Simulation summary

When the (100) surface of tetragonal RuCuAl$_{4}$ intermetallic [No. 97] (8.9 Å thick film) is calculated with PBEsol, the surface energy is 1.8 J m-2. We ran LDA on a 2D slab of monoclinic ordered Sb$_{2}$Se$_{1.5}$Te$_{1.5}$ [No. 6] (2 layers thick) (remark: doubtful) and found that its conduction band minimum below the vacuum level is 4.3 eV. When the trigonal cadmium zinc telluride Cd$_{2}$ZnTe$_{3}$(11$\bar{2}$0) surface [No. 156] (9.2 Å thick film) is calculated with PBE, the surface energy is 0.2 J m-2. We ran RPBE on the hexagonal ordered Hf$_{0.25}$Zr$_{0.75}$(11$\bar{2}$0) surface [No. 187] (9.5 Å thick film) (remark: doubtful: it includes the strain energy of another functional's geometry) and found that its surface energy is 1.5 J m-2. When InGaS2 [Pmn21] is calculated with PBEsol, the average electron effective mass is 0.27 m₀. When MoPt2-type VNi$_{2}$ is calculated with optB86b-vdW (remark: doubtful: it includes the strain energy of another functional's geometry), the enthalpy of formation is -0.3 eV per atom. We ran PBE0@PBE on 6H-zinc monosulfide [No. 186] and found that its calculated maximum gap around the Fermi energy is 3.959 eV and its calculated E$_{gap}$ (HOMO-LUMO) is 3.959 eV. When it is measured, the band gap is 3.84 eV (6H). We ran PBE+D3(BJ) on rhombohedral tin zinc selenide SnZnSe$_{2}$ [No. 160] and found that its volume is 27 Å³/atom. We ran PBE on a neutral vacancy on the Sb sublattice (VSb) in cubic lanthanum platinum antimonide LaPtSb [No. 216] (24-atom supercell) (remark: doubtful: the moment doesn't fit the electron count, so bands are partly filled on this k-mesh) and found that its total spin magnetic moment of the cell is 0.554 μ_B and its maximum local spin moment is 0.034 μ_B. We ran PBE on the (111) surface of fluorite-type PtAl2 [Fm-3m] (17.0 Å film) and found that its DOS within ~0.2 eV of E$_{F}$ is 0.416 states/eV per atom. We ran LDA on the (110) surface of tetragonal germanium(IV) selenide (GeSe$_{2}$) [No. 122] (8.6 Å thick film) (remark: doubtful: it includes the strain energy of another functional's geometry) and found that its surface energy is 0.6 J m-2. We ran HSE06 on P-site Ge (GeP) in tetragonal lithium zinc thiophosphate (LiZnPS$_{4}$) [No. 82] (1/5 substitution) and found that its calculated maximum gap around the Fermi energy is 3.741 eV, its calculated E$_{gap}$ (HOMO-LUMO) is 0.000 eV, its total spin magnetic moment of the cell is 0.993 μ_B and its maximum local spin moment is 0.111 μ_B. Experiment gives undoped LiZnPS4 (I-4) a band gap of 3.38 eV (powder, optical gap). When a neutral N vacancy in GaAlNAs [P3m1] (36-atom cell, from the pure elements) is calculated with PET-OMAD-S (machine-learned potential), the defect formation enthalpy ΔH$_{f}$ is 1.7 eV. When Pb substituting for Al (next to 2 Al, 4 Cu and 4 Ru) in RuCuAl3 [I4mm] (1 in 15) is calculated with PBE, the unit cell dimension a is 3.217 Å, the length of lattice vector c is 14.00 Å, the ⟨d⟩ from the doped site to its 10 NNs is 2.843 Å and the atomic volume change ΔΩ/Ω$_{0}$ is 3.909 %. When the monoclinic iridium cobalt silicide IrCoSi$_{2}$(001) surface [No. 4] (9.2 Å thick film) is calculated with PBEsol, the vacuum work function is 4.7 eV. When the rock salt lithium iodide(001) surface (8.9 Å thick film) is calculated with RPBE (remark: doubtful: it includes the strain energy of another functional's geometry), the surface energy is 0.0 J m-2. We ran r2SCAN on N-site O (ON) (site 3 of 5) in orthorhombic tungsten chromium nitride W$_{4}$CrN$_{5}$ [No. 38] (x_O = 20%) (remark: doubtful: differences from other cells or methods may come from unequal k-meshes, smearings or other settings) and found that its maximum local spin moment is 2.845 μ_B. When As-site Mo (MoAs) in tetragonal lutetium orthoarsenate (LuAsO$_{4}$) [No. 141] (1/8 substitution) is calculated with PBEsol, the unit cell dimension a is 6.971 Å, the length of lattice vector c is 6.260 Å, the ⟨d⟩ from the doped site to its 4 NNs is 1.819 Å and the atomic volume change ΔΩ/Ω$_{0}$ is 1.031 %. When a (0001)-oriented film of indium metal (In) (about 14 Å thick, with bismuth in place of the outermost indium) is calculated with LDA, the DOS within ~0.2 eV of E$_{F}$ is 0.492 states/eV per atom. When a 2D slab of Pb$_{4}$S$_{3}$O is calculated with PBEsol, the conduction band minimum below the vacuum level is 3.0 eV. We ran PBEsol on trigonal Cd$_{3}$S$_{2}$Se [No. 156] and found that its calculated maximum gap around the Fermi energy is 0.641 eV and its calculated E$_{gap}$ (HOMO-LUMO) is 0.641 eV. We ran HSE06@PBE on the orthorhombic ordered In$_{0.5}$Al$_{0.5}$N(100) surface [No. 31] (6.6 Å thick film) and found that its VBM depth below vacuum is 6.4 eV. We ran PBE on the monoclinic W$_{3}$Ge$_{2}$Si$_{4}$(010) surface [No. 12] (9.2 Å thick film) and found that its vacuum work function is 4.5 eV. We ran LDA on the (110) surface of orthorhombic Fe$_{2}$PtPd intermetallic [No. 47] (8.7 Å thick film) (remark: doubtful: it includes the strain energy of another functional's geometry) and found that its surface energy is 2.3 J m-2. We ran PET-OMAD-S (machine-learned potential) on monoclinic yttrium gallium aluminum nitride Y$_{2}$GaAlN$_{4}$ [No. 8] and found that its enthalpy of formation is -1.1 eV per atom. We ran vdW-DF-cx on hexagonal AlBNSb [No. 187] and found that its calculated band gap is 0.0 eV. We ran rev-vdW-DF2 on a neutral vacancy on the Sn sublattice (VSn) in rhombohedral PbSnSeTe [No. 160] (vs. pure elements, 28 atoms/cell) and found that its defect formation enthalpy ΔH$_{f}$ is 1.7 eV. We ran HSE06@PBE on the orthorhombic indium gallium phosphide InGa$_{2}$P$_{3}$(110) surface [No. 36] (3.9 Å thick film) and found that its conduction band minimum below the vacuum level is 3.2 eV. When Ni-site Mn (MnNi) in L12 trinickel silicide (1/24 substitution) is calculated with PBEsol, the DOS within ~0.4 eV of E$_{F}$ is 0.559 states/eV per atom, the spin polarization near E$_{F}$ is -16.53 %, the total spin magnetic moment of the cell is 4.168 μ_B and the maximum local spin moment is 2.767 μ_B. We ran PBE on the hexagonal ordered Hf$_{0.5}$Zr$_{0.5}$N(11$\bar{2}$0) surface [No. 187] (6.3 Å thick film) and found that its average nearest-neighbor distance is 2.137 Å, its z$_{max}$ − z$_{min}$ of the slab's atomic positions is 4.742 Å and its minimum nearest-neighbour distance is 2.067 Å. We ran PBEsol on the (100) surface of orthorhombic RuNi$_{2}$Al$_{3}$ intermetallic [No. 65] (8.1 Å thick film) and found that its DOS within ~0.2 eV of E$_{F}$ is 0.550 states/eV per atom. We ran PBEsol on the (010) surface of orthorhombic nickel monosilicide (NiSi) [No. 59] (4.9 Å thick film) and found that its surface energy is 2.0 J m-2.